Simulation summary

Calculations on Al$_5$As$_2$P$_2$Sb (No. 44) with PBEsol yield a Vickers hardness (empirical model) of 5.897 GPa, a longitudinal sound speed in the polycrystalline material of 6.076 km s⁻¹, a transverse sound velocity v$_t$ of the polycrystalline aggregate of 3.398 km s⁻¹ and a Debye characteristic temperature from elastic data of 396.0 K. Calculations on Al$_6$SbPAs$_4$ (No. 8) with PBEsol yield a Vickers hardness (empirical model) of 5.744 GPa, a longitudinal sound speed in the polycrystalline material of 5.782 km s⁻¹, a transverse sound velocity v$_t$ of the polycrystalline aggregate of 3.239 km s⁻¹ and a Debye characteristic temperature from elastic data of 375.0 K. Calculations on In6AsP5 (P31m) with PBEsol yield a Vickers hardness (empirical model) of 4.657 GPa, a longitudinal sound speed in the polycrystalline material of 4.632 km s⁻¹, a transverse sound velocity v$_t$ of the polycrystalline aggregate of 2.503 km s⁻¹ and a Debye characteristic temperature from elastic data of 281.4 K. With PBEsol, we obtain for Ga$_3$Al$_3$SbP$_2$As$_3$ (No. 8) a Vickers hardness (empirical model) of 6.264 GPa, a longitudinal sound speed in the polycrystalline material of 5.477 km s⁻¹, a transverse sound velocity v$_t$ of the polycrystalline aggregate of 3.127 km s⁻¹ and a Debye characteristic temperature from elastic data of 364.9 K. Calculations on SnC$_7$ (No. 215) with vdW-DF-cx yield a Vickers hardness (empirical model) of 28.98 GPa, a longitudinal sound speed in the polycrystalline material of 10.07 km s⁻¹, a transverse sound velocity v$_t$ of the polycrystalline aggregate of 6.080 km s⁻¹ and a Debye characteristic temperature from elastic data of 996.1 K. Calculations on ordered In<sub>0.5</sub>Ga<sub>0.5</sub>AlBP<sub>3</sub> (P1) with PBEsol yield a Vickers hardness (empirical model) of 8.966 GPa, a longitudinal sound speed in the polycrystalline material of 7.136 km s⁻¹, a transverse sound velocity v$_t$ of the polycrystalline aggregate of 4.128 km s⁻¹ and a Debye characteristic temperature from elastic data of 523.4 K. Calculations on Al3GaAs4 (P-43m) with r²SCAN yield a Vickers hardness (empirical model) of 6.877 GPa, a longitudinal sound speed in the polycrystalline material of 5.771 km s⁻¹, a transverse sound velocity v$_t$ of the polycrystalline aggregate of 3.336 km s⁻¹ and a Debye characteristic temperature from elastic data of 388.6 K. Calculations on γ-Ge$_3$N$_4$ (No. 227) with PBEsol yield a Vickers hardness (empirical model) of 25.40 GPa, a longitudinal sound speed in the polycrystalline material of 8.387 km s⁻¹, a transverse sound velocity v$_t$ of the polycrystalline aggregate of 5.076 km s⁻¹ and a Debye characteristic temperature from elastic data of 776.5 K. Experiment gives Ge3N4 (Fd-3m) a nanoindentation hardness of 31 GPa (polycrystal, nanoindentation). With PBEsol, we obtain for ordered In<sub>0.5</sub>Ga<sub>0.5</sub>Al<sub>2</sub>NP<sub>2</sub> (Cm) a Vickers hardness (empirical model) of 7.941 GPa, a longitudinal sound speed in the polycrystalline material of 6.997 km s⁻¹, a transverse sound velocity v$_t$ of the polycrystalline aggregate of 3.859 km s⁻¹ and a Debye characteristic temperature from elastic data of 494.0 K. Calculations on Al5PSb3As (Cm) with PBEsol yield a Vickers hardness (empirical model) of 5.014 GPa, a longitudinal sound speed in the polycrystalline material of 5.238 km s⁻¹, a transverse sound velocity v$_t$ of the polycrystalline aggregate of 2.928 km s⁻¹ and a Debye characteristic temperature from elastic data of 327.6 K. Calculations on Al$_5$GaSi$_6$P$_6$ (No. 8) with PBEsol yield a Vickers hardness (empirical model) of 7.557 GPa, a longitudinal sound speed in the polycrystalline material of 7.794 km s⁻¹, a transverse sound velocity v$_t$ of the polycrystalline aggregate of 4.443 km s⁻¹ and a Debye characteristic temperature from elastic data of 538.6 K. With PBEsol, we obtain for AlIn$_2$B$_3$P$_3$Sb$_3$ (No. 157) a Vickers hardness (empirical model) of 7.704 GPa, a longitudinal sound speed in the polycrystalline material of 5.476 km s⁻¹, a transverse sound velocity v$_t$ of the polycrystalline aggregate of 3.196 km s⁻¹ and a Debye characteristic temperature from elastic data of 384.3 K. With HSE06, we obtain for Al$_2$B$_4$SbPAs$_4$ (No. 8) a Vickers hardness (empirical model) of 12.32 GPa, a longitudinal sound speed in the polycrystalline material of 6.924 km s⁻¹, a transverse sound velocity v$_t$ of the polycrystalline aggregate of 4.239 km s⁻¹ and a Debye characteristic temperature from elastic data of 544.6 K.